{"formula": "orthorhombic RbVO3", "sg": "Pbcm", "xc": "HSE06", "theoretical VBM–CBM gap [eV]": 4.68, "measured": "band gap 3.1 eV (powder, 295 K, diffuse reflectance)"}
{"formula": "hexagonal Zr2Fe3Si", "sg": "P63/mmc", "xc": "r2SCAN, with faces that a learned potential relaxed and DFT didn't", "E_form of a 5 nm particle from MLFF-relaxed slabs not re-relaxed in DFT [eV atom⁻¹]": -0.160}
{"formula": "tetragonal PbTiO3", "sg": "P4mm", "xc": "PBEsol", "volume per atom [Å³ per atom]": 12.7, "measured": "volume 12.68 Å³/atom (298 K, diffraction)"}
{"formula": "tetragonal Cs4ZrTe4", "sg": "P42/nmc", "xc": "r2SCAN+rVV10", "theoretical VBM–CBM gap [eV]": 2.54}
{"formula": "cubic BaSrInSbO6", "sg": "F-43m", "xc": "HSE06", "theoretical minimum direct band gap [eV]": 2.87, "theoretical fundamental gap including spin–orbit effects [eV]": 2.87}
{"formula": "hexagonal WNiP", "sg": "P-62m", "xc": "r2SCAN", "volume per atom [Å³ per atom]": 12.2}
{"formula": "tetragonal Ag2InGaSe4", "sg": "I-4", "xc": "HSE06", "theoretical minimum direct band gap [eV]": 1.16, "theoretical fundamental gap including spin–orbit effects [eV]": 1.10, "measured": "AgGa0.5In0.5Se2 (alloy, I-42d): band gap 1.4 eV (optical transmission edge)"}
{"formula": "triclinic NiIn24Si11S36", "sg": "P1", "xc": "r2SCAN+rVV10", "formation enthalpy [eV atom⁻¹]": -0.56}